First-principles data

SiGe (I-4m2)
functional: HSE06@PBE
calculated minimum direct band gap: 1.115 eV

MgCdGa<sub>4</sub>O<sub>8</sub> (F-43m), under uniaxial strain of +2% in the [110] direction
functional: HSE06@PBE
calculated minimum direct band gap: 3.776 eV

ScCu<sub>2</sub>InO<sub>4</sub> (P-3m1), under uniaxial strain of +1% in the [1-100] direction
functional: GLLB-SC
calculated minimum direct band gap: 2.526 eV

W<sub>2</sub>SSe<sub>3</sub> (Pmn2<sub>1</sub>), (001) plane strained biaxially by -0.75%
functional: PBE+D3(BJ)
calculated minimum direct band gap: 1.089 eV

MoWS<sub>4</sub> (P-6m2)
functional: GLLB-SC
calculated minimum direct band gap: 1.663 eV
measured: Mo0.5W0.5S2 (alloy, 2H, P63/mmc): smallest direct gap 1.94 eV (80 K, reflectance spectroscopy)

Ba2ZrPbO6 (Fm-3m), at 5 GPa
functional: rSCAN
calculated minimum direct band gap: 3.008 eV

ScGe2SbSe5, sheet, +1.5% biaxial strain in its plane
functional: HSE
calculated minimum direct band gap: 0.955 eV

Cs<sub>2</sub>HgCl<sub>4</sub> (P2<sub>1</sub>), (010) plane strained biaxially by +1.6%, remaining dimensions unchanged
functional: HSE06@PBE
calculated minimum direct band gap: 4.335 eV

Li4AsCl (R-3m)
functional: HSE06@PBE
calculated minimum direct band gap: 1.064 eV

K2Be2AsSb (P-6m2)
functional: HSE06@PBE
calculated minimum direct band gap: 1.317 eV

GeTiO4 (Cmmm), on the lattice of GeSiO4
functional: GW (G₀W₀@PBE)
calculated minimum direct band gap: 3.391 eV

Mg<sub>3</sub>Al<sub>2</sub>N<sub>4</sub> (C2/c)
functional: HSE06@PBE
calculated minimum direct band gap: 3.902 eV